DFT results

tripotassium vanadate (space group I-42m, #121)
functional: r2SCAN+D3
volume: 18.1 Å³/atom
experimental value: volume 17.82 Å³/atom (diffraction)

Pa3Co3Sb4 (space group I-43d)
functional: r2SCAN+rVV10
net magnetic moment: 0.00 μB/atom

Y4AsP3 (space group R-3m)
functional: r²SCAN
density: 4.65 g/cm³
energy above competing phases: 3 meV/atom
cohesive energy: 5.54 eV/atom
states at Fermi level: 0.08 per eV per atom

FeZnGe (space group P4/nmm)
functional: r2SCAN+rVV10
density: 7.51 g/cm³
cohesive energy: 3.57 eV/atom
states at Fermi level: 0.322 per eV per atom

CoCrPO5 (space group C2/c)
functional: a learned potential, on a structure that the potential relaxed and DFT didn't
volume by a learned potential, on a structure that it relaxed and DFT didn't: 10.66 Å³ per atom
formation energy by a learned potential, on a structure that it relaxed and DFT didn't: -2.228 eV per atom
energy above rivals by a learned potential, on a structure that it relaxed and DFT didn't: 3 meV per atom

Ti10MgH8 (space group I4/mmm, #139)
functional: GGA-PBE
formation energy: -0.26 eV/atom

Zn(CN)2 (space group P-43m)
functional: HSE06
calculated least direct gap: 7.86 eV

Be4KAs3 (space group R-3m, #166), spin polarization neglected
functional: r²SCAN
shear modulus: 45 GPa
Young's modulus: 108 GPa

NiLiSb (space group F-43m, #216)
functional: r²SCAN
volume: 16.8 Å³/atom

ordered Rb0.5Li0.5GdS2 (space group Cmcm, #63)
functional: r2SCAN+rVV10
formation energy: -2.12 eV/atom

YFeB2O6 (space group P-31c, #163)
functional: r2SCAN+U
largest atomic moment: 4.09 μB
magnetisation: 0.00 T
lead of parallel spins over the best other order: -4 meV per magnetic atom

BeFeMgH6 (space group I-4, #82)
functional: r²SCAN
formation energy: -0.07 eV/atom

In2ZnLi2S5 (space group P-1, #2)
functional: LDA
calculated band gap: 0.68 eV

cobalt diboride (space group P6/mmm, #191)
functional: r²SCAN
density: 6.01 g/cm³
energy above competing phases: 275 meV/atom
cohesive energy: 5.62 eV/atom
states at Fermi level: 0.38 per eV per atom

RhLa2Si3 (space group Fmmm, #69)
functional: r²SCAN
density: 5.92 g/cm³
energy above competing phases: 7 meV/atom
cohesive energy: 5.53 eV/atom
states at Fermi level: 0.25 per eV per atom

antiperovskite silver sulfobromide
functional: r²SCAN
electronic permittivity by r2SCAN: 5.99